As measured, SnSe (Pnma) has an electronic permittivity of 16 (single crystal, along c, 295 K, far-infrared reflectance). With r2SCAN, on the structure from r2SCAN+rVV10, we obtain for alpha-SnSe (#62) an ion-clamped dielectric constant from the r2SCAN meta-GGA of 15.03.
Calculations on monoclinic CuCdAlTe3 (#8) with r2SCAN, on the structure from HSEsol yield an ion-clamped dielectric constant from the r2SCAN meta-GGA of 8.32.
With r2SCAN, on the structure from r2SCANh, we obtain for spinel CdRh2O4 an ion-clamped dielectric constant from the r2SCAN meta-GGA of 7.44.
With r2SCAN, on the structure from B3LYP, we obtain for tetragonal Cu2S (#96) an ion-clamped dielectric constant from the r2SCAN meta-GGA of 11.36.